[HSE06] Ba₃GeO [Imma]: calculated bandgap energy = 0.3 eV [lab value: Ba3GeO (orthorhombic inverse perovskite, Pnma): band gap 0.58 eV (ceramic, 300 K, diffuse reflectance)]
[HSE06] ZnFeLu₂O₆ [R3̄]: magnetization M = 0.2 μ_B/atom
[MACE-MPA-0 (machine-learned potential)] Al₂Bi₂BaO₇ [R32], under biaxial strain of -1.5% in the (0001) plane: strain energy = 3.256 meV per atom, mean in-plane stress σ_∥ (positive = tensile) = -1.873 GPa
[PBEsol] RhNb₃ [Pm3̄n]: atomic volume = 17 Å3/atom [lab value: volume 16.73 Å³/atom (diffraction)]
[r2SCAN] MoMgN₂ [P6₃/mmc], +2% [0001] uniaxial strain, lateral dimensions fixed: nearest-neighbor distance averaged over all atoms = 2.138 angstrom, d_min(N–first shell) = 2.126 angstrom, longest N bond length in the first coordination shell = 2.175 angstrom
[PBEsol] Cd₂MgBeTe₄ [P4̄2m]: atomic volume = 31 Å3/atom
[HSE06] ordered Sc₀.₂₅In₀.₂₅Al₀.₅N [C2/m], under biaxial strain of +1.6% in the (100) plane: calculated bandgap energy = 3.1 eV
[r2SCAN] BeMgC₄ [Cmmm]: lowest zone-centre optic mode frequency (negative when imaginary) = -381.8 cm-1, average high-frequency dielectric constant = 4.660, direction-averaged n(0) = 2.159
[PBEsol] ordered Ta₀.₅Nb₁.₅Ni [Amm2], under biaxial strain of -2.4% in the (100) plane: density of electronic states g(E) within roughly 0.2 eV on either side of the Fermi level = 0.818 states/eV per atom, strain energy = 7.908 meV per atom, mean in-plane stress σ_∥ (positive = tensile) = -3.044 GPa
[PBEsol] WC-type tantalum(III) nitride: Debye temperature from elastic wave velocities = 616.3 K
[rSCAN] Ta2WTi [Fm-3m], on the lattice of Ta2WRu (remark: doubtful): Fermi velocity averaged over the Fermi surface = 4.943 10⁵ m/s
[HSEsol] Hf3Si [Pm-3m], on the lattice of Ti3Si: calculated bandgap energy = 0.0 eV
[PBEsol] CaLa3Pd2Zn4 [C2]: D_calc = 7.072 g/cc, nearest-neighbor distance averaged over all atoms = 2.743 angstrom, lattice parameter along the a axis = 6.799 angstrom, lattice parameter b = 9.477 angstrom, unit-cell parameter c = 6.803 angstrom, ∠(a, c) of the conventional cell = 93.96 °
[PBEsol+SOC] SnZr₃ [Pm3̄m]: atomic volume = 21 Å3/atom [lab value: SnZr3 (Pm-3n): volume 22.31 Å³/atom (diffraction)]
[PBEsol] In₃LuO₄F₄ [P1]: transverse sound velocity v_t of the polycrystalline aggregate = 2.342 km s⁻¹, Debye temperature from elastic wave velocities = 335.0 K
[HSE06] cubic antiperovskite Sr₃SiO [Pm3̄m]: formation energy = -1.3 eV per atom